| crystal | symmetry | case | theory | remark | result | experiment |
|---|---|---|---|---|---|---|
| CuTa2O6 | P-1 | (001) surface, 11.9 Å film | DFT-r2SCAN | not the ground state | electron affinity 3.85 eV | - |
| BiSeI (bismuth selenoiodide) | Pnma, #62 | - | HSE06@PBE | - | theoretical smallest direct gap 2.245 eV | BiSeI (Pnma): smallest direct gap = 1.39 eV (film, room-temperature photoluminescence peak) |
| MgTi2C | R-3m | neutral Mg vacancy, 28-atom cell | DFT-HSE06 | doubtful: the average over energy may be far from the value at the Fermi level itself, and can even change the other way | density of states within about 0.4 eV of the Fermi level 0.341 states/eV per atom | - |
| SrTa2O6 | Pnma | Bi substituting for Sr, 1 in 4 | N12 | - | theoretical widest gap near the Fermi level 3.183 eV; theoretical gap between filled and empty levels 0.000 eV | undoped SrTa2O6 (orthorhombic, Pnma): band gap = 4.4 eV |
| TeO<sub>2</sub> (tellurium dioxide) | Fdd2, #43 | (010) slab, d<sub>slab</sub> = 10.6 Å | SevenNet-l3i5 (machine-learned potential) | - | surface energy 0.41 J/m2 | - |
| Cd<sub>2</sub>Hg<sub>3</sub>Zn<sub>2</sub>Te<sub>7</sub> | Cm, #8 | Cl<sub>Te</sub> center (site 3 of 7), 1 of 21 replaced | DFT-HSE06 | - | theoretical widest gap near the Fermi level 0.370 eV; theoretical gap between filled and empty levels 0.000 eV | - |
| ScNiCu (110) | I4mm, #107 | d<sub>slab</sub> = 6.8 Å | DFT-HSE06 | - | theoretical band gap 0.00 eV | - |
| Ge<sub>5</sub>Si<sub>3</sub>C<sub>2</sub> (100) | Imm2, #44 | d<sub>slab</sub> = 3.6 Å | DFT-r2SCAN | - | surface energy 1.01 J/m2 | - |